DFT results

A V_Ta^{×} center (site 1 of 3) in Ta5CN4 (P-6m2) (40-site supercell) was studied in r2SCAN-L, where its D(E) averaged from about 0.4 eV below to about 0.4 eV above EF equals 0.262 states/eV per atom.
The (10-10) surface of ScCo2 (P63/mmc) (4.1 Å film) was studied in HSE03, where its DOS spin polarization near EF equals 24.30 % and its largest local spin magnetic moment μ_spin equals 1.973 μ_B.
YPd4Sb2 (P4_2/mnm) was studied in DFT-PBEsol, where its volume per atom equals 18.7 Å³ per atom.
The (010) facet of Sc6Au5Ag (Cmmm) (21.5 Å thick film) was studied in HSEsol, where its D(E) averaged from about 0.2 eV below to about 0.2 eV above EF equals 0.557 states/eV per atom.
Ta3TiRu4 (Im-3m) was studied in DFT (r2SCAN), where its computed bandgap energy equals 0.00 eV.
Within r2SCAN+SOC, the (100) facet of LaCuS2 (Pnma) (21.5 Å thick film) is found to have a VBM depth below vacuum of 5.18 eV.
Within DFT-PBEsol, SrTeO4 (Pbcn) is found to have a volume per atom of 15.4 Å³ per atom. In the lab, it shows a volume of 15.40 Å³/atom (295 K, diffraction).
Ta16Ru2C9 (C2/m) (intermediate pair) was studied in DFT (r2SCAN) (remark: doubtful), where its E(pair) − E(isolated defects) equals -0.232 eV.
A H_i^{×} center in Nb2Cr (I4/mmm) (27-atom supercell, Cr-rich conditions) was studied in DFT (r2SCAN), where its formation enthalpy equals -0.34 eV.
Ca2Pd3AuGa4 (C222) was studied in hybrid DFT (HSE06), where its D(E) averaged from about 0.4 eV below to about 0.4 eV above EF equals 0.418 states/eV per atom.
TaAsSe (Immm) was studied in hybrid DFT (HSE06), where its computed bandgap energy equals 0.00 eV.
Within DFT-PBEsol, the (11-20) facet of CoPtNi5 (R3m) (6.4 Å thick film) is found to have a mean NN distance of 2.370 Å, a height difference between the highest and lowest nuclei in the film of 5.453 Å and a shortest nearest-neighbor distance of 2.290 Å.
Within GW (G₀W₀@HSE06), a Bi_Sb center in Zn2Si2As3Sb (C2) (substituted fraction x = 1/4) is found to have a computed max. energy gap near EF of 1.287 eV and a computed E_gap (HOMO-LUMO) of 1.287 eV.
A (110) slab of Hf3RuZn2 (thickness of about 9 Å, with substitution of the outermost Ru by Mn) was studied in DFT-PBEsol, where its mean NN distance equals 2.707 Å, its distance between the outermost atomic planes equals 6.932 Å and its distance from a substituted site to the nearest host atom in the film equals 2.530 Å.
Within r2SCAN+rVV10, TaWMo2Se8 (P-6m2) is found to have a cell length a of 3.346 Å and a c-axis lattice parameter of 26.13 Å.
The (110) facet of Zr4TiN5 (I4/m) (15.1 Å thick film) was studied in hybrid DFT (HSE06) (remark: doubtful: it includes the strain energy of another functional's geometry), where its E_surf equals 2.28 J/m2.